| compound | space group | system | measured | theory | remark | result |
|---|---|---|---|---|---|---|
| NiSi | Pmmn, orthorhombic | (010) surface, film 16.3 angstroms in thickness | - | PBE | - | D(E) averaged from about 0.2 eV below to about 0.2 eV above EF 0.302 states/eV per atom |
| RuNiSi2 | Pmn21, orthorhombic | - | - | HSE06 | doubtful | computed Eg (direct) 0.494 eV |
| PdSb2 | Pa-3, cubic | - | volume 22.51 Å³/atom (diffraction) | PET-OMat-S (machine-learned potential) | - | volume 23.6 Å^3/atom |
| Li4NH | I41/a, tetragonal | substitutional Si on the N site, 1 of 10 replaced | - | PBEsol+D3 | - | M_tot per cell 1 Bohr magnetons; largest local spin magnetic moment μ_spin 0.434 Bohr magnetons |
| FeNi2Br6 | C2/m | sheet, 1 layer | - | PBEsol | - | largest local spin magnetic moment μ_spin 3.537 Bohr magnetons |
| Al5GaN6 | P31m, trigonal | (10-10) surface, film 14.1 angstroms in thickness | - | PBEsol | - | electron affinity χ 2.95 eV |
| Ti3Ta3Al2C4 | P3m1, trigonal | substitutional vanadium on the Ti site (site 1 of 3), dopant: V, 16.7% | - | MS2 | - | D(E) averaged from about 0.4 eV below to about 0.4 eV above EF 0.368 states/eV per atom |
| Sn2CdSeTe2 | P21/m, monoclinic | (010) surface, film 4.4 angstroms in thickness | - | PBE | - | electron affinity χ 4.07 eV |
| CdZnSe2 | R3m, rhombohedral | (11-20) surface, film 4.1 angstroms in thickness | bulk CdZnSe2 (alloy, F-43m): band gap 2.1 eV (experimental value quoted from Adachi's 2009 compilation) | HSE06@PBE | - | computed band-gap energy 3.00 eV |
| W3S4Se2 | Cm, monoclinic | - | - | optB88-vdW | - | harmonic average of the effective mass of holes over crystal directions 0.742 m_0 |
| Hf3S5Se | P3m1, trigonal | neutral Hf vacancy defect (site 2 of 3), 36-atom supercell | - | r2SCAN | doubtful: the moment doesn't fit the electron count, so bands are partly filled on this k-mesh | M_tot per cell 3.423 Bohr magnetons; largest local spin magnetic moment μ_spin 0.385 Bohr magnetons |
| LuIn3Al4O12 | R3, rhombohedral | - | - | r2SCAN | - | me* 0.34 m_0 |
| NiIrSi2 | Pmn21 | (100) surface, 6.9 Å film | - | PBEsol | - | D(E) averaged from about 0.2 eV below to about 0.2 eV above EF 0.552 states/eV per atom |
| Si3C2Ge | I-4m2 | (100) surface, 9.8 Å film | - | PBEsol+D3(BJ) | doubtful: it includes the strain energy of another functional's geometry | surface formation energy 1.51 J/m^2 |
| InTe | - | substitutional I on the Te site in a sheet, dopant: I, 12.5% | - | HSE03 | doubtful | M_tot per cell 0.497 Bohr magnetons; largest local spin magnetic moment μ_spin 0.029 Bohr magnetons |
| Be2Zn2Se3Te | Pmm2 | - | - | PBE | - | mass density 4.908 g/cm3; average nearest-neighbor distance 2.350 Å; a-axis lattice constant 3.922 Å; b-axis lattice constant 7.881 Å; cell length c 5.618 Å; average bond length from Zn to its 4 closest atoms 2.507 Å |
| SnPtS4 | C2/m, monoclinic | - | - | MS2 | - | me* 0.42 m_0 |
| marcasite-type CrSb2 | - | (010) surface, film 3.4 angstroms in thickness | - | r2SCAN | not the ground state | net magnetization 1.51 μB per atom |
| LiZrNbCu | Pmm2 | (010) surface, 19.5 Å film | - | r2SCAN | - | D(E) averaged from about 0.2 eV below to about 0.2 eV above EF 0.840 states/eV per atom |
| zinc-blende BP | F-43m, cubic | neutral B vacancy defect, 54-atom supercell | undoped BP (F-43m): band gap 2.02 eV | PBE | - | computed maximum gap around the Fermi energy 0.564 eV; computed occupied-unoccupied gap 0.000 eV |
| Ti7CN6 | R-3m, rhombohedral | - | - | SevenNet-l3i5 (machine-learned potential) | - | Hill-averaged shear modulus GH 150.0 GPa; Hill-averaged Young's modulus 383.6 GPa; elastic modulus C11 479.1 GPa; elastic modulus C12 186.0 GPa; elastic modulus C13 196.8 GPa; elastic modulus C33 478.0 GPa |
| PdNiInSb | Pmn21, orthorhombic | (100) surface, film 7.3 angstroms in thickness | - | r2SCAN | - | average nearest-neighbor distance 2.547 Å; slab thickness between the outermost nuclei 5.987 Å; shortest nearest-neighbor distance 2.426 Å |
| M'-YTaO4 | - | (010) surface, film 5.5 angstroms in thickness | YTaO4 (P2/c): optical gap 5.1 eV (at an unstated temperature, from absorption and luminescence, on a powder) | PBEsol | - | computed band-gap energy 4.56 eV |
| GeSb2Te4 | - | neutral Ge vacancy defect in a sheet, 28-atom supercell | - | r2SCAN | doubtful | M_tot per cell 0.211 Bohr magnetons; largest local spin magnetic moment μ_spin 0.020 Bohr magnetons |